{"compound": "CuPt-ordered In2AsSb", "space_group": "R3m", "method": "PBEsol", "ΔEf [eV atom⁻¹]": -0.11}
{"compound": "cubic PtGa", "space_group": "P213", "method": "r²SCAN", "ΔEf [eV atom⁻¹]": -0.68, "measured": "formation enthalpy -114.6 kJ/mol, or -0.5939 eV/atom (298 K, direct synthesis calorimetry)"}
{"compound": "monoclinic YGaInN3", "space_group": "Cm", "method": "LDA", "ΔEf [eV atom⁻¹]": -0.89}
{"compound": "InSb", "method": "LDA", "ΔEf [eV atom⁻¹]": -0.08, "measured": "formation enthalpy -30.5 kJ/mol (zincblende, 300 K)"}
{"compound": "columbite TiO2", "method": "PBEsol", "ΔEf [eV atom⁻¹]": -3.14, "measured": "TiO2 (P42/mnm): formation enthalpy -943.9 kJ/mol (298 K, CODATA review of thermochemical data)"}
{"compound": "rhombohedral In2SeS", "space_group": "R3m", "system": "isolated sheet, 1 layer", "method": "BLYP+D3(BJ)", "ΔEf [eV atom⁻¹]": -0.52}
{"compound": "Ga3Te2Se", "space_group": "Cm", "method": "PBE+D3(BJ)", "ΔEf [eV atom⁻¹]": -0.39}
{"compound": "orthorhombic Cu2SeSO8", "space_group": "Amm2", "method": "PBE", "ΔEf [eV atom⁻¹]": -0.78}
{"compound": "monoclinic HfTeS2", "space_group": "P21/m", "system": "isolated sheet, 1 layer", "method": "optB88-vdW", "remark": "doubtful: it includes the strain energy of another functional's geometry", "ΔEf [eV atom⁻¹]": -1.16}
{"compound": "rhombohedral LaAlSe3", "space_group": "R3c", "method": "PBE", "ΔEf [eV atom⁻¹]": -1.27}
{"compound": "InGaO3", "space_group": "R-3", "method": "PBE+D3(BJ)", "ΔEf [eV atom⁻¹]": -1.74}
{"compound": "tetragonal In2Te5", "space_group": "I4/m", "method": "SevenNet-l3i5 (machine-learned potential)", "ΔEf [eV atom⁻¹]": -0.23, "measured": "In2Te5 (phase not stated): formation enthalpy -45.8 kcal/mol (298 K)"}
{"compound": "tetragonal Ce2BiO2", "space_group": "I4/mmm", "method": "SevenNet-0 (machine-learned potential)", "ΔEf [eV atom⁻¹]": -2.63}
{"compound": "monoclinic In2AlAs3", "space_group": "Pm", "method": "PET-OMat-S (machine-learned potential)", "ΔEf [eV atom⁻¹]": -0.30}
{"compound": "PbSi2CGe2", "space_group": "Cm", "method": "PBEsol", "ΔEf [eV atom⁻¹]": 0.46}
{"compound": "α-quartz GeO2", "method": "PBE+D3(BJ)", "remark": "doubtful: it includes the strain energy of another functional's geometry", "ΔEf [eV atom⁻¹]": -1.43, "measured": "formation enthalpy -131.7 kcal/mol (quartz type)"}
{"compound": "monoclinic Na6ZnGe2", "space_group": "C2/m", "method": "r2SCAN+D3(BJ)", "remark": "doubtful: it includes the strain energy of another functional's geometry", "ΔEf [eV atom⁻¹]": -0.17}
{"compound": "Au3Bi3In2Sn", "space_group": "P3m1", "method": "PET-OMAD-S (machine-learned potential)", "ΔEf [eV atom⁻¹]": -0.11}
{"compound": "Mg3ZnO4", "space_group": "Cmmm", "method": "RPBE", "remark": "doubtful: it includes the strain energy of another functional's geometry", "ΔEf [eV atom⁻¹]": -2.17}
{"compound": "monoclinic HfZr7C5N3", "space_group": "Cm", "method": "PBEsol", "ΔEf [eV atom⁻¹]": -1.38}
{"compound": "Ga5As4Sb", "space_group": "Cm", "method": "PBEsol", "ΔEf [eV atom⁻¹]": -0.26}
{"compound": "trigonal Ta2ZnS4", "space_group": "P-3m1", "method": "PET-MAD-S 1.6 (machine-learned potential)", "remark": "doubtful: it includes the strain energy of another functional's geometry", "ΔEf [eV atom⁻¹]": -1.03}
{"compound": "rhombohedral In3Al2As2Sb3", "space_group": "R3m", "method": "revPBE+D3(BJ)", "remark": "doubtful: it includes the strain energy of another functional's geometry", "ΔEf [eV atom⁻¹]": -0.05}
{"compound": "monoclinic ZrPtS2Te2", "space_group": "Pm", "method": "LDA", "remark": "doubtful: it includes the strain energy of another functional's geometry", "ΔEf [eV atom⁻¹]": -0.79}